| compound | space group | method | volume [Å³/atom] | measured |
|---|---|---|---|---|
| LiAg₂Al | Fm-3m, cubic | DFT-r2SCAN | 15.5 | volume 15.74 Å³/atom (diffraction) |
| LuTaN₂ | P-6m2, hexagonal | DFT-r2SCAN | 11.5 | - |
| Ba₂FeIO₆ | Fm-3m, cubic | DFT-r2SCAN | 14.1 | - |
| PtBeSi | F-43m | DFT-r2SCAN | 14.3 | - |
| K₄BeP₂ | R-3m, rhombohedral | r2SCAN+rVV10 | 31.6 | volume 32.36 Å³/atom (diffraction) |
| CsAu₃Ge | P4mm, tetragonal | DFT-r2SCAN | 25.2 | - |
| Ba₂Sr₂PdO₅ | Immm, orthorhombic | DFT-r2SCAN | 17.6 | - |
| LuAl₂GeSi | P3m1, trigonal | DFT-r2SCAN | 19.6 | - |